DFT results

cubic triiron tetraselenide (Fe3Se4) (Fd-3m) by PBEsol+SOC (remark: not the ground state) -> electronic density of states near the Fermi level (within about 0.4 eV) 1.248 states/eV per atom, maximum local spin moment 1.472 Bohr magnetons, largest single-atom μ_orb (magnitude) 0.101 Bohr magnetons [measured: Fe3Se4 (monoclinic Cr3S4 type, C2/m): ordered moment 2.89 μB (powder, for Fe, 4.2 K, neutron diffraction)]
MgRuO4 (Pnc2), +1.6% biaxial strain in the (001) plane, other dimensions held by LDA -> electronic density of states near the Fermi level (within about 0.4 eV) 0.613 states/eV per atom, E_strain 4.978 meV/atom, average of the two in-plane principal stresses (tension taken as positive) 5.490 GPa
La2AuZn3 (Pmm2) by vdW-DF-cx -> electronic density of states near the Fermi level (within about 0.4 eV) 0.885 states/eV per atom
Ba2SrLa3Ca6 (I4mm) by r²SCAN -> electronic density of states near the Fermi level (within about 0.4 eV) 1.418 states/eV per atom